Calculated properties

According to HSE06@PBE, the (100) facet of rutile-type MgH2 (6.8-Å-thick slab) has an ionization potential of 6.70 eV.
According to PBE0@PBE, the (110) facet of 3C-SiC (F-43m) (slab thickness 6.2 Å, H-passivated) has an ionization potential of 6.15 eV.
In experiments on SnO (P4/nmm), the ionisation energy is 4.65 eV (film, p-type, measured in air, photoelectron spectroscopy in air). According to DFT-LDA, an isolated sheet of α-SnO (P4/nmm) (1 ML) has an ionization potential of 5.64 eV.
At the DFT (PBE) level, the (100) surface of In2NAs (Pmn21) (3.9 Å film) shows an ionization potential of 5.09 eV.
According to DFT (PBE), the (11-20) facet of TlBiTe2 (R-3m) (4.5-Å-thick slab) has an ionization potential of 4.61 eV.
At the DFT (PBEsol) level, the (001) surface of HfO2 (Pbca) (10.1 Å film) shows an ionization potential of 7.23 eV.
According to DFT-LDA, the (11-20) surface of Sn2SeTe (R-3m) (8.8 Å film) has an ionization potential of 4.90 eV.
At the r2SCAN+rVV10 level, a sheet of CrOCl (Pmmn) (1 layer) shows an ionization potential of 6.44 eV.
At the DFT (PBE) level, the (11-20) surface of In2NP (P3m1) (7.6 Å film) shows an ionization potential of 5.16 eV.
According to rVV10, an isolated sheet of GeBi2Te4 (R-3m) (2 monolayers) has an ionization potential of 5.06 eV.
When CdS (P63mc) is measured, the ionisation energy is 7.21 eV. At the PBE+D3 level, the (11-20) facet of wurtzite CdS (P6_3mc) (8.3-Å-thick slab) shows an ionization potential of 6.05 eV.
Measurements on GaS (P63/mmc) find an ionisation energy of 6.5 eV (ultraviolet photoemission in ultrahigh vacuum). According to hybrid DFT (HSE06), a sheet of beta-GaS (P63/mmc) (2 layers) has an ionization potential of 6.50 eV.
At the HSE06@PBE level, the (001) facet of AgAsO2 (C2) (6.3-Å-thick slab) shows an ionization potential of 6.06 eV.
According to hybrid DFT (HSE06), the (10-10) surface of hexagonal LaCl3 (P63/m) (13.2 Å film) has an ionization potential of 8.58 eV.
At the DFT (PBE) level, an isolated sheet of VCrBr5Cl (remark: doubtful) shows an ionization potential of 5.59 eV.
According to DFT (r2SCAN), the (010) facet of Cd2HgS2Se (Cm) (4.1-Å-thick slab) has an ionization potential of 5.97 eV.
At the hybrid DFT (HSE06) level, a thin film exposing the (11-20) face of MgSe (≈8 Å thick, Se → Te substitution at the outermost Se sites) shows an ionization potential of 6.63 eV.
At the DFT (PBEsol) level, a thin film exposing the (100) face of MgF2 (≈9 Å thick, F → Cl substitution at the outermost F sites) shows an ionization potential of 7.33 eV.
At the PBE+D3(BJ) level, the (001) facet of ordoñezite (ZnSb2O6) (4.7-Å-thick slab) shows an ionization potential of 6.85 eV.
According to PBE0@PBE, the (11-20) facet of InAl2Sb3 (P3m1) (6.7-Å-thick slab) has an ionization potential of 5.48 eV.
At the revPBE level, the (010) facet of ordered GeS0.5Te0.5 (Cm) (8.1-Å-thick slab) shows an ionization potential of 4.82 eV.
According to DFT (PBE), the (11-20) surface of Ga2CS (R3m) (7.0 Å film) has an ionization potential of 5.20 eV.
At the revPBE level, the (100) facet of CdZn2S2Se (Imm2) (4.0-Å-thick slab) shows an ionization potential of 5.64 eV.
At the PBE+rVV10L level, an isolated sheet of ordered GaTe0.25Se0.75 (P2/m) (2 monolayers) shows an ionization potential of 5.44 eV.
In the lab, In2O3 (Ia-3) shows an ionisation energy of 8.15 eV. According to DFT (PBEsol), the (0001) facet of rh-In2O3 (9.8-Å-thick slab) has an ionization potential of 6.46 eV.
At the rev-vdW-DF2 level, an isolated sheet of InB2N3 (R-3c) (3 monolayers) shows an ionization potential of 5.62 eV.
At the DFT (PBE) level, the (100) surface of PbSnSe2 (P4/nmm) (4.3 Å film) shows an ionization potential of 4.73 eV.
At the DFT (PBEsol) level, the (0001) facet of Ga3NO3 (P6_3/m) (4.7-Å-thick slab) shows an ionization potential of 5.46 eV.
According to PW91, the (11-20) facet of O3-KCrS2 (7.2-Å-thick slab) has an ionization potential of 3.41 eV.
According to PBE+U, the (010) facet of TiSiO4 (Cmmm) (6.2-Å-thick slab) has an ionization potential of 7.62 eV.
According to DFT-LDA, the (11-20) surface of Cu2InScO4 (P-3m1) (8.1 Å film) has an ionization potential of 4.73 eV.
According to WC, an isolated sheet of ordered GaSe0.75S0.25 (remark: doubtful) has an ionization potential of 5.84 eV.